When Ba2InO3F [P4/nmm] is calculated with HSEsol, the V/N is 17 Å³/atom.
We ran HISS on ScZn5 [F-43m] and found that its V/N is 16 Å³/atom.
When Ga5P3As2 [#44] is calculated with PET-MAD-S 1.6+D3(BJ) (machine-learned potential), the V/N is 21 Å³/atom.
We ran GGA-PBEsol on barium monoselenide [#194] and found that its V/N is 35 Å³/atom. Measurements on BaSe (Fm-3m) find a volume of 35.94 Å³/atom (diffraction).
When CaAg2S2 [#164] is calculated with PET-MAD-S 1.6 (machine-learned potential), the V/N is 21 Å³/atom.
When PtAl [#156] is calculated with PET-OMat-S (machine-learned potential), the V/N is 16 Å³/atom.
We ran PET-OMAD-S (machine-learned potential) on MoAsP [#31] and found that its V/N is 17 Å³/atom.
When LuAlTa2O8 [#10] is calculated with GGA-PBEsol, the V/N is 11 Å³/atom.
We ran GGA-PBEsol on α-zinc diphosphide [#96] (biaxially strained by +3% in the (001) plane) and found that its V/N is 20 Å³/atom. In the lab, unstrained ZnP2 (P43212) shows a volume of 19.82 Å³/atom (diffraction).
When GaBNP [#26] is calculated with GGA-PBEsol, the V/N is 12 Å³/atom.
We ran EAM (force field) on Ag10PtAu [Fmmm] and found that its V/N is 17 Å³/atom.
We ran GFN1-xTB (tight binding) on Ti4N3 [#65] (ε_[010] = -1.5%, uniaxial) and found that its V/N is 10 Å³/atom.
When tetranickel nitride [#221] (biaxially strained by +1.2% in the (001) plane) is calculated with WC, the V/N is 10 Å³/atom.
We ran HSE06 hybrid DFT on ZnHgIn2F10 [P-1] and found that its V/N is 15 Å³/atom.
When LuNbSe4 [#15] is calculated with rev-vdW-DF2, the V/N is 24 Å³/atom.
We ran GGA-PBEsol on La3SbBiAs [#15] (at p = 1.5 GPa) and found that its V/N is 32 Å³/atom.
We ran HSE06 hybrid DFT on RhPd [#164] and found that its V/N is 14 Å³/atom.
We ran r2SCAN+D3(BJ) on niobium disulphide [#166] (at p = 0.5 GPa) and found that its V/N is 20 Å³/atom.
We ran vdW-DF-cx on WMo2O8 [#164] (biaxially strained by -3% in the (0001) plane) and found that its V/N is 15 Å³/atom.
We ran HSE06 hybrid DFT on Ga5NAs4 [#160] and found that its V/N is 21 Å³/atom.
We ran HSE06 hybrid DFT on Fr2MoOI5 [#107] (remark: not the ground state) and found that its V/N is 46 Å³/atom.
We ran r2SCAN meta-GGA on beryllium peroxide [#205] and found that its V/N is 7 Å³/atom.
We ran SG4 on Cr3Ge [Pm-3n] (-3% biaxial strain in the (001) plane) and found that its V/N is 11 Å³/atom.
We ran rVV10 on AlBN2 [#115] (ε_[100] = -4.5%, uniaxial) and found that its V/N is 8 Å³/atom.
When ScInAlN3 [#156] (ε_[1-100] = -2.25%, uniaxial) is calculated with PET-MAD-S 1.6 (machine-learned potential), the V/N is 11 Å³/atom.
We ran SCAN on LaRh2AsP [I4mm] and found that its V/N is 18 Å³/atom.
We ran PET-MAD-S 1.6 (machine-learned potential) on La4N2S3 [#15] (ε_[010] = -3%, uniaxial) and found that its V/N is 24 Å³/atom.
We ran r2SCAN meta-GGA on Ag3PSe4 [#215] and found that its V/N is 25 Å³/atom.
When calcium metagermanate perovskite [#62] (biaxially strained by -0.75% in the (100) plane) is calculated with GGA-PBEsol, the V/N is 10 Å³/atom. As measured, unstrained CaGeO3 (Pnma) has a volume of 10.32 Å³/atom (diffraction).
When MnNi [#187] is calculated with LAK (remark: not the ground state; doubtful), the V/N is 11 Å³/atom. Experimentally, MnNi (P4/mmm) has a volume of 11.89 Å³/atom (diffraction).
When GeTiO4 [#9] (biaxially strained by +2% in the (100) plane) is calculated with GGA-PBEsol, the V/N is 22 Å³/atom.
We ran r2SCAN+D3(BJ) on HfZr2S2Se2Te2 [#8] (biaxially strained by +1.2% in the (001) plane) and found that its V/N is 27 Å³/atom.